Simulation summary

r2SCAN predicts that ordered PbS₀.₅Se₀.₅ in #166 (external pressure of 0.5 GPa) has a computed direct band gap of 0.514 eV. Measurements on PbS0.5Se0.5 (alloy, Fm-3m) at ambient pressure find a band gap of 0.33 eV (300 K).